First-principles data

Crystal  Symmetry  Case  Theory  Volume [Å³/atom]  lab value
alpha-Ti  -  -  AM05  16.9  volume 17.64 Å³/atom (diffraction)
La6In2AlGe  F222  -  HSE  30.6  -
PbZn2O3  Immm  external pressure of 5 GPa  MACE-MPA-0 (machine-learned potential)  12.7  -
Au3Cu  Pmmn  +1.6% (001) biaxial strain  SevenNet-l3i5 (machine-learned potential)  16.9  unstrained Au3Cu (Pm-3m): volume 15.76 Å³/atom (diffraction)
MgCd3Se2Te2  P3m1  -  WC  30.8  -
BaMg2AsBi  P3m1  Cm atomic arrangement with 50% mixed pairs  HSE  30.4  -
Hf4ZrTiN4O6  Cm  -  PET-MAD-S 1.6 (machine-learned potential)  13.7  -
CrSe  P6_3/mmc  -  MACE-MPA-0 (machine-learned potential)  19.1  volume 17.69 Å³/atom (diffraction)
InSbS3  Cmc2_1  -  SevenNet-l3i5+D3(BJ) (machine-learned potential)  23.7  -
SnZnSSe  P3m1  -  rev-vdW-DF2  26.0  -
Mn6B2Si  Immm  -  r²SCAN  9.4  -
Cu4Ni2SiGeO10  Cm  -  PET-OMat-S (machine-learned potential)  11.9  -
Co4PtNi4  I4/mmm  uniaxially strained by -2.4% along [100]  SevenNet-l3i5 (machine-learned potential)  11.3  -
C14H24Ge2  C2/m  -  HSE06+D3  10.1  -
Ti3WAl2  P4/mmm  -  revTPSS  15.8  -
Y4Au3Zn  P4/mmm  -3% biaxial strain in the (001) plane  HSE  22.5  -